* NbV2Si6 (C222): r2SCAN lowest zone-center optical phonon frequency (negative if imaginary) 154.6 1/cm
* InNbO4 (Pnc2): r2SCAN+D3(BJ) lowest zone-center optical phonon frequency (negative if imaginary) 129.4 1/cm, mean high-frequency relative permittivity 4.826, isotropically averaged refractive index n(λ → ∞) 2.197
* SrNi2As2 (I4/mmm): vdW-DF3-opt1 mean atomic volume 17.5 Å³/atom
* WIr3 (Pm-3m): MACE-MPA-0 (machine-learned potential) lowest zone-center optical phonon frequency (negative if imaginary) 106.1 1/cm
* Zr3C2 (R-3m): PBEsol+SOC density of states within about 0.2 eV of the Fermi energy 0.428 states/eV per atom
* BaSrI4 (R-3m): rev-vdW-DF2 largest normal-mode wavenumber at the simulation cell's Brillouin-zone center 98.15 1/cm
* GaGeO3 (P-31m): HSE06 calculated band-gap energy 3.95 eV
* GeSi2 (P-3m1), at 2 GPa: MS1 mean atomic volume 20.4 Å³/atom
* LaY3TeSe3At4 (Cm): HSE06+D3(BJ) directionally averaged hole effective mass (harmonic mean) 0.456 m_e, La4TeSe3At4–Y4TeSe3At4 mixing energy (Cm endmembers as reference) 2.278 meV/atom
* Ga5AlP2As4 (R3), +3.6% uniaxial strain along [1-100]: HSE06 ⟨ε_⊥⟩ -0.789 %
* RuAg4 (R-3m): HSE06 calculated band-gap energy 0.00 eV
* A-type Y2O3 (P-3m1), +1.6% biaxial strain in the (0001) plane: HSE06 calculated band-gap energy 5.63 eV; vs observed: unstrained Y2O3 (Ia-3): band gap = 5.6 eV (approximate value)
* orthorhombic ruthenium diboride, +1% biaxial strain in the (010) plane, other dimensions held: LDA density of states within about 0.2 eV of the Fermi energy 0.224 states/eV per atom
* InGa6P4Sb3 (Cm): MACE-MPA-0 (machine-learned potential) bulk modulus B_0 57 GPa
* ordered NaBa0.5Sr0.5As (P-4m2): PBEsol (remark: doubtful) static ε_r 10.9
* Be3ZnS2Se2 (R3m): PET-OMAD-S (machine-learned potential) enthalpy of formation -0.86 eV/atom
* Ag6Al (C2/m): r2SCAN mean atomic volume 16.9 Å³/atom
* Rh2NiAl (P4/mmm): HSEsol lowest zone-center optical phonon frequency (negative if imaginary) 144.6 1/cm
* LaNi4Ga (Cmmm): LAK (remark: doubtful: it includes the strain energy of another functional's geometry) enthalpy of formation -0.32 eV/atom
* Cs2PoBrCl5 (I4mm), +3% biaxial strain in the (100) plane, other dimensions held: PET-MAD-S 1.6 (machine-learned potential) E_strained − E_unstrained 4.929 meV/atom, average of the two in-plane principal stresses (tension taken as positive) 0.709 GPa
* ordered Ag2LiIn0.5Ga0.5 (P4/mmm): r2SCAN (remark: without LO-TO splitting) highest phonon wavenumber at q = 0 (without LO–TO splitting) 339 1/cm
* YGaN2 (P2/m): OFR2 mean atomic volume 12.1 Å³/atom
* silicon phosphide (P-3m1), -1% biaxial strain in the (0001) plane: LDA mean atomic volume 19.5 Å³/atom; vs observed: unstrained SiP (Cmc21): volume = 20.64 Å³/atom (293 K, diffraction)
* ordered Mg0.2Zn0.8S (I-4), on the lattice of MgZn4Se5: r2SCAN static ε_r 10.5
* VIr2Rh (P4/mmm), +1% biaxial strain in the (110) plane: r2SCAN+SOC calculated band-gap energy 0.00 eV
* Sr3Ag2Mg2P4 (P-3m1): rMS-RPBEl (remark: doubtful: it includes the strain energy of another functional's geometry) enthalpy of formation -0.86 eV/atom
* HfZrN2O (I4mm), at 6 GPa: PET-OMat-S+D3(BJ) (machine-learned potential) mean atomic volume 16.8 Å³/atom
* L12 CrNi3, -2% uniaxial strain along [001]: PBEsol mean atomic volume 10.6 Å³/atom
* AlB6N4P3 (R3m), +3% biaxial strain in the (0001) plane, other dimensions held: r2SCAN (remark: without LO-TO splitting) highest phonon wavenumber at q = 0 (without LO–TO splitting) 1146 1/cm
* ordered Mg0.5Zn0.5Y (Fm-3m): r2SCAN density of states within about 0.2 eV of the Fermi energy 0.978 states/eV per atom, average v_F 2.949 10⁵ m/s, Drude plasma energy ħω_p averaged over directions 3.153 eV, mean ρ_0 × λ over crystal directions 15.82 10⁻¹⁶ Ω m²
* RbSc2Cl7 (Cmmm), -1.5% biaxial strain in the (001) plane: r2SCAN+D3(BJ) E_strained − E_unstrained 4.062 meV/atom, average of the two in-plane principal stresses (tension taken as positive) -1.726 GPa
* yttrium orthovanadate (I41/amd): HSE06 calculated band-gap energy 4.46 eV; vs observed: band gap = 3.7 eV (host lattice of activated phosphor)